DFT results

formula & symmetry & case & method & remark & calculated E$_{gap}$ [eV] & experiment \\
\hline
Sc$_{3}$GaInN$_{5}$ & Fmm2, #42 & - & HSE03 & - & 1.3 & - \\
Sb$_{2}$Te$_{3}$ & R$\bar{3}$m, #166 & two-dimensional (2D) nanosheet, 3-layer stack & r2SCAN+rVV10 & - & 0.3 & bulk Sb2Te3 (R-3m): band gap 0.3 eV (300 K) \\
CdZnSSe & P3m1, #156 & - & GLLB-SC & - & 1.5 & Cd0.5Zn0.5S0.5Se0.5 (wurtzite, P63mc): band gap 2.45 eV (film, 300 K, optical transmission) \\
Ta$_{2}$VS$_{6}$ & - & two-dimensional (2D) nanosheet & GGA-PBE & - & 0.0 & - \\
Co & - & (001) film, about 10 Å thick, with Pt for the outermost Co & rVV10 & - & 0.0 & - \\
Ga$_{3}$TeSe$_{2}$ & - & two-dimensional (2D) nanosheet & HSE06@PBE & - & 2.3 & - \\
Pb$_{2}$SSe & - & two-dimensional (2D) nanosheet & DFT-LDA & doubtful & 1.2 & - \\
Si2GeSn & P3m1 & (11-20) surface, 8.1 Å film, hydrogen-capped & r²SCAN & - & 1.6 & - \\
In3NPAs & P3m1 & (11-20) surface, 6.0 Å film & r²SCAN & - & 0.7 & - \\
GeS$_{2}$ & P4$_{2}$/nmc, #137 & two-dimensional (2D) nanosheet, 4-layer stack & PBEsol+D3 & - & 1.1 & bulk GeS2 (amorphous): optical gap 3.07 eV \\
Cu$_{3}$Sn & P6$_{3}$/mmc, #194 & - & LDA+SOC & - & 0.0 & Cu3Sn (Cmcm): band gap 0 eV (metallic, no gap) \\
Ge2BiSbTe5 & Cm & - & DFT-LDA & doubtful: the gap is so narrow that the bands may be crossed or inverted & 0.1 & - \\
SnSiGe$_{2}$(11$\bar{2}$0) & P3m1, #156 & 4.1-Å-thick slab passivated with hydrogen & GGA-PBEsol & - & 2.4 & - \\
YScAl2N4 & Pmmm & - & DFT-LDA & - & 0.6 & - \\
hexagonal GaP(10$\bar{1}$0) & - & film thickness 13.2 Å & HSE06@PBE & - & 2.0 & GaP (wurtzite, P63mc): band gap 2.13 eV (nanostructure, 4 K) \\
SnPbSi$_{2}$Ge$_{4}$ & I$\bar{4}$, #82 & - & optB88-vdW & - & 0.0 & - \\
Al$_{2}$GaPAs$_{2}$(100) & Imm2, #44 & film thickness 4.0 Å & GGA-PBE & - & 1.9 & - \\
Ga2SeS & P63mc & sheet, 2 layers & PBE+D3(BJ) & - & 1.7 & - \\
AgAl(11$\bar{2}$0) & R$\bar{3}$m, #166 & film thickness 8.8 Å & WC & - & 0.0 & - \\
Al$_{5}$As$_{2}$Sb$_{3}$(100) & I$\bar{4}$m2, #119 & film thickness 8.5 Å & LAK & - & 1.1 & - \\
PdTa$_{2}$S$_{2}$Se$_{4}$ & - & two-dimensional (2D) nanosheet & HSE & - & 0.0 & - \\
α-PbO2 & Pbcn & (100) surface, 10.1 Å film & HSE & - & 1.0 & bulk PbO2 (β, P42/mnm): optical gap 1.7 eV \\
Hg$_{2}$Zn$_{3}$S$_{5}$ & R3m, #160 & - & HSEsol & - & 1.3 & - \\
double perovskite Ba$_{2}$YNbO$_{6}$(110) & - & film thickness 6.0 Å & LAK & - & 2.5 & bulk Ba2YNbO6 (Fm-3m): band gap 3.8 eV (powder, diffuse reflectance) \\
InGaAl2P4 & Cm, No. 8 & (0 1 0) face, t_film = 5.9 Å & GGA-PBEsol & - & 0.5 & - \\
Na$_{2}$LaLuS$_{4}$ & C2/m, #12 & - & GGA-PBE & - & 2.4 & - \\
M'-YTaO$_{4}$(010) & - & film thickness 10.8 Å & vdW-DF2 & - & 4.1 & YTaO4 (P2/c): optical gap 5.1 eV (at an unstated temperature, from absorption and luminescence, on a powder) \\
BeCd$_{2}$ & C2/c, #15 & - & GGA-PBEsol & - & 0.0 & - \\
MgZnSe$_{2}$ & P6$_{3}$mc, #186 & - & DFT-LDA & - & 1.7 & - \\
KCaCO$_{3}$F(11$\bar{2}$0) & P$\bar{6}$m2, #187 & film thickness 12.7 Å & PBE+D3 & - & 4.1 & - \\
TiW(100) & Cmmm, #65 & film thickness 9.4 Å & r²SCAN & - & 0.0 & - \\
Hf$_{2}$Pt$_{2}$SeS$_{7}$ & - & two-dimensional (2D) nanosheet & HSE & - & 1.9 & - \\